Calculated properties

Within vdW-DF3-opt1, N [#63] (at 4.5 GPa) is found to have an electron band mass of 1.53 m₀. Pd2CuSn [P4/mmm] (at 2 GPa) was studied in optB88-vdW (remark: without LO-TO splitting), where its maximum zone-center phonon frequency (no LO-TO splitting) equals 188 1/cm. Cd₂LaPt [#63] was studied in PET-MAD-S 1.6 (machine-learned potential), where its mean atomic volume equals 23.2 Å3/atom. Zn₂GeSiN₄ [#121] was studied in PET-OMat-S (machine-learned potential), where its lowest Γ-point phonon frequency excluding acoustic modes (imaginary reported as negative) equals 175.8 1/cm. Ti₄ZrSiN₂ [#187] was studied in r²SCAN+SOC, where its mean atomic volume equals 13.6 Å3/atom. ZrVS4 [P-3m1] was studied in MS-B86bl, where its total magnetic moment per atom equals 0.17 μB/atom. TaAsTe [#129] (constrained to the TaAsSe lattice) was studied in HSE06 hybrid DFT, where its near-Fermi-level density of states (DOS, window half-width ≈ 0.2 eV) equals 0.501 states/eV per atom. Within r2SCAN meta-GGA, V₂Pd₃ [#139] is found to have an a-axis length of 2.702 Å, a unit-cell edge length c of 19.36 Å, a crystal density of 9.897 g cm⁻³ and a nearest-neighbor distance averaged over all atoms of 2.661 Å. Within DFT (PBEsol), Ca₂BiInS₅ [#36] (at 6 GPa) is found to have a direction-averaged hole mass m_h (harmonic mean) of 0.696 m₀. MoB₃ [#166] was studied in MS2, where its theoretical bandgap energy equals 0.00 eV. Within DFT-LDA, MnB2 [P6/mmm] (remark: not the ground state) is found to have a lowest Γ-point phonon frequency excluding acoustic modes (imaginary reported as negative) of 397.9 1/cm. Within PET-MAD-S 1.6+D3(BJ) (machine-learned potential), Ga6Al2Se5S3 [P3m1] (remark: without LO-TO splitting) is found to have a maximum zone-center phonon frequency (no LO-TO splitting) of 422 1/cm. rutile TaO2 [P42/mnm] (-3.6% biaxial strain in the (110) plane) was studied in HSE06 hybrid DFT, where its theoretical bandgap energy equals 0.00 eV. Experiment gives TaO2 (P42/mnm) a band gap of 0.3 eV (film, spectroscopic ellipsometry). Mn5Co3PtNi [P4mm] was studied in MACE-MPA-0 (machine-learned potential) (remark: without LO-TO splitting), where its maximum zone-center phonon frequency (no LO-TO splitting) equals 269 1/cm. orthorhombic CdTiO₃ [#62] was studied in DFT (PBEsol), where its mean atomic volume equals 10.9 Å3/atom. In experiments on CdTiO3 (Pna21), the volume is 11.03 Å³/atom (diffraction). Within DFT (PBEsol), Y2SnTe4 [P1] (P1 order) is found to have an energy difference ΔE with respect to the C2/m ordered configuration of -1.477 meV per atom.